Computed values

According to DFT-PBEsol, cubic ZnAu2Ge in Fm-3m, #225 has an atomic volume of 16.7 A^3/atom.
According to MACE-MPA-0 (machine-learned potential), BaCuO2 in Cmmm has an atomic volume of 15.6 A^3/atom.
At the DFT-r2SCAN level, ScIn3GaN5 in R3m shows an atomic volume of 14.5 A^3/atom.
At the B3LYP+SOC level, stannite-type CdCu2SiTe4 (+0.5% equibiaxial strain in (001)) shows an atomic volume of 30.1 A^3/atom.
According to HISS, Ba2SrRuO6 in R-3 (remark: not the ground state) has an atomic volume of 15.2 A^3/atom.
According to r2SCAN+SOC, tetragonal Ga4V2Hf in I4/mmm, #139 has an atomic volume of 15.1 A^3/atom.
Experiment gives CuInS2 (I-42d) a volume of 21.20 Å³/atom (diffraction). According to DFT-HSE06, chalcopyrite copper indium disulfide has an atomic volume of 21.5 A^3/atom.
At the DFT-r2SCAN level, orthorhombic MoLaN3 in Pmc21, #26 (under uniaxial strain of +1.6% in the [010] direction) shows an atomic volume of 13.6 A^3/atom.
According to DFT-r2SCAN, orthorhombic MgB2C2 in Pnnm, #58 has an atomic volume of 9.2 A^3/atom.
According to vdW-DF3-opt2, In2ZrF6 in P-3m1 has an atomic volume of 17.6 A^3/atom.
According to DFT-r2SCAN, hexagonal AlIrLa in P-62m, #189 has an atomic volume of 21.0 A^3/atom.
At the optB88-vdW level, monoclinic LiPS in P21/m, #11 shows an atomic volume of 19.2 A^3/atom.
At the DFT-r2SCAN level, rhombohedral AlGa4AsSb4 in R3m, #160 shows an atomic volume of 27.8 A^3/atom.
According to DFT-r2SCAN, tetragonal Ni2ScSi2 in I4/mmm, #139 has an atomic volume of 13.7 A^3/atom.
According to DFT-r2SCAN, Si5GeSn4 in I-4m2 (at 4 GPa) has an atomic volume of 24.7 A^3/atom.
According to DFT-HSE06, tetragonal YInSc2N4 in P4mm, #99 has an atomic volume of 12.5 A^3/atom.